In experiments on PtTe (P63/mmc), the volume is 19.93 Å³/atom (diffraction). We ran r2SCAN+SOC on PtTe (R3m) and found that its volume per atom is 22.6 Å³/atom.

We ran SevenNet-l3i5 (machine-learned potential) on Ta$_3$S (Pm$\bar{3}$n) and found that its volume per atom is 16.8 Å³/atom.

We ran BEEF-vdW on YScSb (P4/nmm) and found that its volume per atom is 25.7 Å³/atom.

We ran DFT-HSE06 on ordered In$_{0.4}$Ga$_{0.6}$P$_{0.6}$As$_{0.4}$ (R3m) and found that its volume per atom is 23.5 Å³/atom.

When TaPd2Al (Cmmm) is calculated with PET-OMAD-S (machine-learned potential), the volume per atom is 14.9 Å³/atom.

When NiAs-type ScTe (under uniaxial strain of -2% in the [1$\bar{1}$00] direction) is calculated with DFT-PBEsol, the volume per atom is 24.3 Å³/atom.

We ran DFT (LDA) on Li$_2$MgGeTe$_4$ (I$\bar{4}$) (+1% (001) biaxial strain) and found that its volume per atom is 30.2 Å³/atom.

When GaAl4N2As3 (R3m) (-0.75% biaxial strain in the (0001) plane) is calculated with DFT-HSE06, the volume per atom is 17.3 Å³/atom.

When NiRhAl$_3$ (Cmcm) is calculated with DFT-PBEsol, the volume per atom is 13.1 Å³/atom.

When Pd$_5$AgS (P4/mmm) is calculated with r2SCAN+rVV10, the volume per atom is 15.3 Å³/atom.

We ran DFT-HSE06 on ordered Al$_{0.5}$Ga$_{0.5}$P$_{0.25}$As$_{0.25}$Sb$_{0.5}$ (Amm2) and found that its volume per atom is 25.2 Å³/atom.

We ran WC on HfAuGa (F$\bar{4}$3m) and found that its volume per atom is 19.9 Å³/atom.

When CaSc$_2$HfO$_6$ (R$\bar{3}$) is calculated with SevenNet-0 (machine-learned potential), the volume per atom is 14.2 Å³/atom.

When ordered Zr$_4$Al$_{0.5}$In$_{0.5}$ (P4/m) is calculated with DFT-HSE06, the volume per atom is 22.3 Å³/atom.

We ran DFT-r2SCAN on Rb$_2$Cd$_2$F$_4$BrCl (I4mm) (at a pressure of 0.5 GPa) and found that its volume per atom is 23.2 Å³/atom.

When Sr$_2$TeCl$_2$ (P$\bar{3}$m1) is calculated with DFT-r2SCAN, the volume per atom is 32.3 Å³/atom.

When ordered Mg$_{0.5}$Cd$_{0.5}$Se$_{0.75}$S$_{0.25}$ (P1) is calculated with DFT-PBEsol, the volume per atom is 25.5 Å³/atom.

We ran DFT (LDA) on ZrS$_2$ (R$\bar{3}$m) (+1% (0001) biaxial strain) and found that its volume per atom is 21.6 Å³/atom.

We ran DFT-PBEsol on BeCu2Cl4 (I-42m) and found that its volume per atom is 19.4 Å³/atom.

We ran HISS+SOC on Mg2CdHgSe4 (I-4) and found that its volume per atom is 27.3 Å³/atom.

When NbVC (P2$_1$/m) is calculated with r2SCAN+SOC, the volume per atom is 12.6 Å³/atom.

We ran DFT-r2SCAN on AuAg3 (P63/mmc) and found that its volume per atom is 17.4 Å³/atom.

Measurements on MnPt (P4/mmm) find a volume of 13.79 Å³/atom (diffraction). When CuAu-I-type MnPt is calculated with DFT-PBEsol, the volume per atom is 13.9 Å³/atom.

When In$_3$Al$_3$P$_2$Sb$_4$ (P3m1) (at a pressure of 6 GPa) is calculated with DFT (LDA), the volume per atom is 26.0 Å³/atom.